First-principles data

Ti4Cu3 in I4/mmm by EAM (force field) -> volume per atom 15.2 Å^3/atom
Sr2In3GaO8 in R-3m by hybrid DFT (HSE06) -> volume per atom 14.4 Å^3/atom
NaBaVF6 in P312, -1% biaxial strain in the (0001) plane by DFT (r2SCAN) -> volume per atom 16.2 Å^3/atom
massicot (lead(II) oxide) by rev-vdW-DF2 -> volume per atom 19.7 Å^3/atom [measured: volume = 19.08 Å³/atom (diffraction)]
Ni2Cu2InBi in P-6m2 by SOGGA -> volume per atom 14.7 Å^3/atom
CsInI3 in R-3, -1.5% biaxial strain in the (0001) plane by DFT (PBEsol) -> volume per atom 43.0 Å^3/atom
Ne (neon) in P63/mmc, at 1.5 GPa by rVV10 -> volume per atom 14.8 Å^3/atom
K2FeO4 (potassium ferrate) in Cmcm by DFT (PBEsol) -> volume per atom 17.5 Å^3/atom
In2HfSiO7 in Cm, +1.6% uniaxial strain along [001] by PET-OMAD-S (machine-learned potential) -> volume per atom 13.6 Å^3/atom
YLuAl2O6 in P-3m1 by SG4 -> volume per atom 11.5 Å^3/atom
Ta7In in Cmmm, at 3 GPa by GAM -> volume per atom 18.4 Å^3/atom
Nb2Se3 in P21/m by DFT (PBEsol) -> volume per atom 19.4 Å^3/atom [measured: volume = 20.02 Å³/atom (diffraction)]
C6H14N4O4S2 in P-1, at 0.5 GPa by rVV10 -> volume per atom 9.6 Å^3/atom [measured: C6H14N4O4S2 (P-1) at ambient pressure: volume = 10.37 Å³/atom (100 K, diffraction)]
YWN3 in C2/c by MACE-MPA-0+D3(BJ) (machine-learned potential) -> volume per atom 14.9 Å^3/atom
MgC2 (magnesium acetylide) in P42/mnm, +3% biaxial strain in the (100) plane by DFT (PBEsol) -> volume per atom 12.9 Å^3/atom
C5H6N2O5 in P-1 by rVV10 -> volume per atom 9.1 Å^3/atom [measured: volume = 9.51 Å³/atom (298 K, diffraction)]
ZrSnO4 in Pmmm by MACE-MPA-0+D3(BJ) (machine-learned potential) -> volume per atom 12.8 Å^3/atom
CuPdN2 in I-42d by DFT (PBEsol) -> volume per atom 11.6 Å^3/atom
FeIrPt6 in I4/mmm, -1% biaxial strain in the (001) plane by PET-OMat-S (machine-learned potential) -> volume per atom 14.9 Å^3/atom
Cd2HgZnS4 in Pm, +1.5% biaxial strain in the (001) plane by SevenNet-l3i5+D3(BJ) (machine-learned potential) -> volume per atom 24.2 Å^3/atom
SrAu2BiF8 in P-1 by SevenNet-l3i5 (machine-learned potential) -> volume per atom 17.2 Å^3/atom
CoPd2 in C2/m, no spin by DFT (PBEsol) -> volume per atom 13.2 Å^3/atom
Au7In2Ga2 in C2/m, at 10 GPa by hybrid DFT (HSE06) (remark: doubtful: the cell's symmetry or starting geometry may have kept it from a lower structure) -> volume per atom 18.2 Å^3/atom
WAu3 in Pmmn, +0.75% uniaxial strain along [010] by DFT (r2SCAN) -> volume per atom 16.9 Å^3/atom
SiO2 in P212121, -1% biaxial strain in the (010) plane by PET-OMAD-S (machine-learned potential) -> volume per atom 14.6 Å^3/atom [measured: unstrained SiO2 (P3221): volume = 12.54 Å³/atom (diffraction)]
SnF2O3S2 in P3121 by rev-vdW-DF2 -> volume per atom 15.5 Å^3/atom
gamma-molybdenum monocarbide, +1.5% biaxial strain in the (0001) plane by DFT (r2SCAN) -> volume per atom 10.6 Å^3/atom
TaNb3As2P2 in Cm, +1.5% biaxial strain in the (001) plane by PET-OMat-S+D3(BJ) (machine-learned potential) -> volume per atom 16.7 Å^3/atom
La4NiPdN4 in Cmmm, +1.2% biaxial strain in the (001) plane by DFT (r2SCAN) -> volume per atom 17.8 Å^3/atom
NbGe in Immm, -1.5% uniaxial strain along [100] by DFT (r2SCAN) -> volume per atom 17.5 Å^3/atom
BiP (bismuth phosphide) in Pnma, at 0.5 GPa by DFT (r2SCAN) -> volume per atom 24.5 Å^3/atom
LuPdAl in Pnma, +3% uniaxial strain along [001] by PET-OMAD-S (machine-learned potential) -> volume per atom 18.7 Å^3/atom